KVO(SO4)2 (P212121): calculated and measured properties

### Volume
| source | value | notes |
|---|---|---|
| r2SCAN meta-GGA | 13.72 Å³/atom | calculated |
| measured | 13.48 Å³/atom | diffraction |